Simulation summary

With LAK, we obtain for monoclinic InSb₂Se₄Br (C2/m, monoclinic) a V/N of 30.6 Å³ per atom. Experimentally, InSb2Se4Br (C2/m) has a volume of 27.35 Å³/atom (293 K, diffraction).